According to PBEsol, In2Al4PAs5 (space group P3m1, no. 156) (+3.6% shear strain between [1-100] and [11-20]) has a density of states within about 0.4 eV of the Fermi level of 0.305 states/eV per atom, an energy relative to the unstrained cell of 1.915 meV/atom and a shear stress of 0.961 GPa. According to PBEsol, NaHF2 (space group R-3m, no. 166) (-3.6% uniaxial strain along [0001]) has a computed smallest direct gap of 6.932 eV. At the PBE level, fluorite CdF2 (space group Fm-3m) (-1.2% biaxial strain in the (001) plane) shows an energy relative to the unstrained cell of 2.136 meV/atom and a mean in-plane stress, positive in tension of -2.291 GPa. According to PET-OMat-S (machine-learned potential), Li2IrMoO6 (space group R3, no. 146) has a shear modulus (Hill average) of 93.39 GPa, a Young's modulus (Hill average) of 232.9 GPa, an elastic constant C11 of 270.5 GPa, an elastic constant C12 of 64.92 GPa, an elastic constant C13 of 117.3 GPa and an elastic constant C33 of 241.3 GPa. At the PBEsol+U level, Pb2FeNbO6 (space group Pmm2, no. 25) (spins alternating (001) planes) (remark: doubtful: it includes the strain energy of another functional's geometry) shows an energy relative to the ferromagnetic start of -202.7 meV per Fe atom. At the RPBE level, hexagonal Ag2O shows a density of states within about 0.2 eV of the Fermi level of 0.697 states/eV per atom and a mean Fermi velocity of 3.089 10⁵ m/s. At the optB86b-vdW level, an isolated sheet of Sn3PbO4 (+1.6% uniaxial strain in its plane, at right angles to a shortest lattice vector) (remark: doubtful) shows an electron affinity of 2.97 eV. According to PET-OMat-S (machine-learned potential), TiVHg (space group I4mm) has a volume of 17.2 Å³/atom. According to PBE+D3(BJ), Si2CGe (space group P-4m2) (+2% biaxial strain in the (001) plane, other dimensions held) has a lowest optical phonon at the zone centre (negative if imaginary) of 151.5 cm⁻¹. According to PET-OMat-S (machine-learned potential), InGa2Al2P5 (space group Imm2, no. 44) (-2.4% biaxial strain in the (010) plane) has a volume of 21.2 Å³/atom. According to MACE-MPA-0 (machine-learned potential), beta-NbRu (remark: doubtful: the cell is unstable against strain in DFT) has an elastic constant C11 of 137.2 GPa, an elastic constant C12 of 216.6 GPa and an elastic constant C44 of 34.83 GPa. At the WC level, InLa (space group Pm-3m, no. 221) (on the lattice of ThLa) shows a density of states within about 0.2 eV of the Fermi level of 0.714 states/eV per atom and a mean Fermi velocity of 3.607 10⁵ m/s. At the PBE level, tetragonal Ruddlesden-Popper Sr3Hf2O7 (+0.8% biaxial strain in the (001) plane) shows an electron effective mass of 0.52 m_e. At the PBEsol level, Y3Sc3InN7 (space group R3m) (+1.5% biaxial strain in the (0001) plane, other dimensions held) shows an energy relative to the unstrained cell of 7.822 meV/atom and a mean in-plane stress, positive in tension of 6.551 GPa. According to PET-OMAD-S (machine-learned potential), Sn6TeS2Se3 (space group Cm, no. 8) has a bulk modulus of 30 GPa. According to PET-OMAD-S (machine-learned potential), K2TeOF4 (space group Cmcm, no. 63) (at 20 GPa) has a volume of 12.4 Å³/atom. In experiments on K2TeOF4 (Cmcm) at ambient pressure, the volume is 17.95 Å³/atom (diffraction). According to PET-OMAD-S (machine-learned potential), PbMgSSe (space group R3m, no. 160) has an elastic constant C11 of 49.18 GPa, an elastic constant C12 of 31.19 GPa, an elastic constant C13 of 23.48 GPa, an elastic constant C33 of 59.67 GPa and an elastic constant C44 of -19.20 GPa. At the PBEsol level, In2S3 (space group R-3c) (-1.5% biaxial strain in the (11-20) plane) shows a lattice constant a of 6.517 Å, a lattice constant c of 17.32 Å, a density of 5.022 g/cm³, a mean distance to the nearest neighbour of 2.534 Å, a shortest distance from S to its first shell of neighbours of 2.530 Å and a longest distance from S to its first shell of neighbours of 2.705 Å. In experiments on unstrained In2S3 (I41/amd), the density is 4.63 g/cm³. In experiments on unstrained In2S3 (R-3c), a = 6.561, c = 17.57 Å (diffraction). At the PBEsol level, Sn7Si5 (space group P3m1) (-2% biaxial strain in the (0001) plane) (remark: doubtful) shows an energy relative to the unstrained cell of 7.512 meV/atom. According to PBEsol, stannite Cu2CdSiTe4 (space group I-42m) (+0.8% uniaxial strain along [110]) has a lattice constant a of 6.123 Å, a lattice constant c of 11.72 Å, a density of 5.879 g/cm³, a mean distance to the nearest neighbour of 2.584 Å, a shortest distance from Si to its first shell of neighbours of 2.555 Å and a longest distance from Si to its first shell of neighbours of 2.557 Å. When unstrained Cu2CdSiTe4 (stannite, I-42m) is measured, a = 6.11, c = 11.811 Å (300 K). When unstrained Cu2CdSiTe4 (tetragonal, I-42m) is measured, the density is 5.8811 g/cm³ (calculated from X-ray cell). According to PBE, Ag3Cu4Al5 (space group Cmm2, no. 35) (at 20 GPa) has a density of states within about 0.4 eV of the Fermi level of 0.261 states/eV per atom. At the r²SCAN level, Ti6VSiC4 (space group P-6m2, no. 187) shows a magnetic moment of 0.10 μB/atom. According to PBEsol, an isolated sheet of BiSbSeTe2 has an ionization potential of 5.16 eV. At the PBE level, AgCu3Pd2Sn2 (space group R3m, no. 160) shows a density of states within about 0.2 eV of the Fermi level of 0.328 states/eV per atom.